Q: What does HSE06 give for the (100) facet of cubic Mg6TiO8 in Fm-3m (terminated by O over Mg4O2, from the bulk band edges)?
A: The ionization potential is 6.5 eV.

Task: estimate the r2SCAN+rVV10 with HSE06 band edges result for Ga vacancy in β-GaS in P63/mmc (remark: further charges may be stable).
Answer: zero phonon line (electron capture at charge 0) 2.01 eV, relaxation energy (electron capture at charge 0) 0.14 eV, emission peak if radiative (electron capture at charge 0) 1.87 eV and emission width at 300 K (electron capture at charge 0) 0.20 eV

Task: estimate the r2SCAN with HSE06 band edges result for Al on V's site in AlV3O9 in C2/c (site 4e at 0 0.49 0.25) (remark: further charges may be stable).
Answer: emission width at 300 K (electron capture at charge +1) 0.77 eV

Q: What does r2SCAN give for trigonal YbAl2Ge2 in P-3m1?
A: The volume is 21 Å³ per atom.
In experiments on it, the volume is 21.38 Å³/atom (293 K, diffraction).